r2SCAN+rVV10 run on CrLiSi2O6 [C2/c], neutral Si-on-Cr antisite defect, 40-atom cell, from the pure elements (remark: doubtful: it includes the strain energy of another functional's geometry) finished: ΔEf = 1.1 eV
DFT (PBE) run on Si2GeC [P3m1] (remark: doubtful: it includes the strain energy of another functional's geometry) finished: ΔE_mix vs. P63mc SiC and P63mc SiGe = 479.5 meV/atom
DFT (PBE) run on AlGa5P6 [P3m1], neutral vacant P site (site 5 of 6), 48-atom cell (remark: doubtful: the moment doesn't fit the electron count, so bands are partly filled on this k-mesh) finished: total magnetic moment per cell = 0.556 μ_B, highest spin magnetic moment among all atomic sites = 0.039 μ_B
DFT (PBE) run on AlGa2N3 [I-4m2], neutral vacant N site (next to 4 Ga), 30-atom cell finished: total magnetic moment per cell = 0.960 μ_B, highest spin magnetic moment among all atomic sites = 0.080 μ_B
DFT (PBEsol) run on ZrHfSiGeO8 [I-4m2], neutral vacant O site (next to 1 Si), 36-atom cell, from the pure elements finished: ΔEf = 5.7 eV
MACE-MPA-0 (machine-learned potential) run on Co5ZnO8 [F-43m] finished: Voigt–Reuss–Hill shear modulus = 59.52 GPa, VRH-averaged elastic modulus E = 158.1 GPa, elastic constant C11 = 211.5 GPa, elastic constant C12 = 124.6 GPa, elastic constant C44 = 73.50 GPa, highest Γ-point phonon frequency of the simulation cell = 632.7 cm⁻¹
PBE0 run on SnGe7Si4 [P3m1], neutral Si-on-Ge antisite (site 4 of 7), 48-atom cell finished: calculated max. energy gap near EF = 0.895 eV, calculated occupied-unoccupied gap = 0.895 eV
PET-OMat-S (machine-learned potential) run on WTl2Cl6 [Fm-3m], neutral vacant W site, 36-atom cell, from the pure elements finished: ΔEf = 1.2 eV
PBE+D3(BJ) run on SrCaF4(11-20) surface [R-3m], 4.0 Å film finished: γ_surf = 0.7 J/m²
PBE+D3(BJ) run on Sb2S3 [R-3m], neutral S vacancy (3-fold site), 35-atom cell, S-rich finished: ΔEf = 1.5 eV
DFT (PBE) run on cubic rhenium(VI) oxide, W at the Re position, 1 in 8 (remark: doubtful: the k-mesh, or the interpolation on it, may be too coarse) finished: density of states within about 0.4 eV of the Fermi energy = 0.234 states/eV per atom
PET-OMat-S (machine-learned potential) run on wurtzite aluminium nitride finished: ΔHf = -1.5 eV/atom [experimental value: formation enthalpy -318 kJ/mol (298 K, Kubaschewski thermochemical tables)]
PET-OMAD-S (machine-learned potential) run on GaAgSeTe [P3m1] finished: bulk modulus B = 66 GPa
r2SCAN+D3(BJ) run on rock-salt MgS [Fm-3m], (110) surface, 5.5 Å film finished: calculated minimum direct band gap = 1.308 eV
DFT-LDA run on NiPtSi2(110) surface [P4mm], 6.9 Å film finished: E_vac − EF = 5.2 eV
DFT (PBEsol) run on tin(IV) oxide (SnO2) [P6_3/mmc] finished: ρ_calc = 2.893 g cm⁻³, mean NN distance = 1.915 Å, a = 6.255 Å, c-axis lattice parameter = 10.21 Å, average distance from Sn to its 4 nearest neighbors = 1.915 Å [experimental value: SnO2 (cassiterite, P42/mnm): density 6.8 g/cm³ (natural mineral, specific gravity)]
r2SCAN meta-GGA run on h-magnesium monoxide [P6_3/mmc] (remark: doubtful: it includes the strain energy of another functional's geometry) finished: ΔHf = -3.0 eV/atom [experimental value: MgO (rock salt, Fm-3m): formation enthalpy -3.12 eV/atom]
DFT (PBE) run on Zr2GeSiO8 [I-4] finished: mh* (harmonic average over directions) = 1.586 mₑ
PET-OMat-S+D3(BJ) (machine-learned potential) run on AlGaInSbAs2 [Pm] finished: Voigt–Reuss–Hill shear modulus = 29.33 GPa, VRH-averaged elastic modulus E = 75.10 GPa, highest Γ-point phonon frequency of the simulation cell = 341.2 cm⁻¹, ΔE_mix vs. Pm InGaAlAs3 and Pm InGaAlSb3 = 24.73 meV/atom, Poisson's ratio (Hill) = 0.280, theoretical Vickers hardness (Hv, empirical model) = 4.428 GPa
r2SCAN meta-GGA run on Al2Ni3 [P4/mmm], Pd at the Ni position (next to 4 Al and 10 Ni), 1 in 24 (remark: doubtful: it includes the strain energy of another functional's geometry) finished: substitutional energy = -0.1 eV
DFT (PBEsol) run on LiScTe2 [R3m] finished: calculated E_gap = 1.3 eV
PET-MAD-S 1.6 (machine-learned potential) run on orthorhombic copper germanium selenide(010) surface [Imm2], 11.9 Å film finished: γ_surf = 0.3 J/m²
r2SCAN+rVV10 run on indium oxide bromide (InOBr) [Pmmn], sheet, 1 layer finished: ionization potential = 7.6 eV
SevenNet-l3i5 (machine-learned potential) run on Mg2BiSb3O12 [Cmm2] finished: ΔHf = -1.6 eV/atom
LAK run on Ag [Cmcm] finished: density of states within about 0.4 eV of the Fermi energy = 0.258 states/eV per atom
DFT (PBEsol) run on AuPt7 [Fm-3m], Pd at the Pt position (next to 2 Au and 10 Pt), 3.57% Pd finished: a = 7.870 Å, average bond length at the dopant site (12 nearest neighbors) = 2.780 Å, relative change in volume per atom = -0.130 %
HSE06@PBE run on rutile-type zirconium(IV) oxide(001) surface, 6.5 Å film finished: electron affinity χ = 1.8 eV [experimental value: ZrO2 (phase not stated): electron affinity 2.4 eV]
SevenNet-l3i5 (machine-learned potential) run on TaTiSi4 [F222], neutral vacant Ti site, 48-atom cell, from the pure elements finished: ΔEf = 3.3 eV
HSE06 hybrid DFT run on calcium monotelluride (CaTe), (110) film, about 9 Å thick, with Zn for the outermost Ca (remark: doubtful: the step to a band edge, which was taken from another method's bands, may not hold here) finished: ionization potential = 6.0 eV
HSEsol run on NbScN2Br2, sheet (remark: doubtful) finished: ionization potential = 7.6 eV
DFT (PBE) run on zinc tin antimonide (ZnSnSb2), (110) film, about 9 Å thick, with P for the outermost Sb finished: electron affinity χ = 4.5 eV
DFT-LDA run on AlInSc2O6 [R3], neutral vacant O site (site 1 of 2), 40-atom cell, from the pure elements (remark: doubtful: it includes the strain energy of another functional's geometry) finished: ΔEf = 6.2 eV